Task: estimate the optB88-vdW result for Si substituting for C in Ta2GaC MAX phase in P63/mmc (1 in 8).
Answer: N(E) within ~0.4 eV of EF 0.409 states/eV per atom

Task: estimate the optPBE-vdW result for a neutral Co vacancy in CoGeTe in Pbca (24-atom cell) (remark: doubtful).
Answer: net spin magnetization integrated over the cell 0.342 μ_B and maximum local spin moment 0.061 μ_B

Q: What does PBEsol give for BaY2SeS2 in No. 12?
A: The ΔEf is -2.06 eV per atom.

Q: What does r2SCAN+D3(BJ)-ATM give for P incorporated on the As sublattice in chalcopyrite cadmium germanium arsenide in No. 122 (substitution level 1/16)?
A: The energy of substitution is -0.02 eV.

Q: What does mTASK give for ordered In0.25Ga0.25Al0.5N in No. 156?
A: The calculated width of the largest electronic gap close to EF is 1.892 eV and the calculated gap between the highest occupied and lowest unoccupied levels is 1.892 eV.

Q: What does PBEsol+D3(BJ) give for Ag incorporated on the Hg sublattice in Mg3HgZn2Te6 in No. 156 (substitution level 1/4) (remark: doubtful: it includes the strain energy of another functional's geometry)?
A: The energy of substitution is 0.71 eV.

Task: estimate the HSE06 result for Br substituting for O (4-fold site) in bridgmanite (MgSiO3) in Pnma (1 in 24).
Answer: calculated width of the largest electronic gap close to EF 5.530 eV, calculated gap between the highest occupied and lowest unoccupied levels 0.623 eV, net spin magnetization integrated over the cell 1 μ_B and maximum local spin moment 0.102 μ_B
When undoped MgSiO3 (enstatite, Pbca) is measured, the band gap is 8.8 eV (300 K, normal-incidence specular reflectance).

Q: What does PBEsol give for the NbCoP(10-10) surface in No. 189 (10.4-Å-thick slab)?
A: The N(E) within ~0.2 eV of EF is 1.155 states/eV per atom.

Task: estimate the HSE06 result for Ga2AlN3 in C2221.
Answer: calculated width of the largest electronic gap close to EF 3.809 eV and calculated gap between the highest occupied and lowest unoccupied levels 3.809 eV
Experiment gives Ga2AlN3 (alloy, P63mc) a band gap of 4.09 eV (film, photoluminescence peak).

Task: estimate the HSE06 result for a (001)-oriented film of Ca2CdO3 (thickness ≈ 10 Å, indexed as {110} in the underlying cubic cell).
Answer: calculated lowest direct bandgap 2.611 eV

Task: estimate the r2SCAN result for a neutral Cu vacancy (next to 8 Cu and 4 Rh) in RhPdCu6 in P4/mmm (32-atom cell, from the pure elements).
Answer: ΔEf 1.52 eV

Q: What does r2SCAN+D3(BJ) give for As incorporated on the S sublattice (site 1 of 3) in TiPt4S3Se7 in No. 156 (substitution level 1/9)?
A: The energy of substitution is 0.50 eV.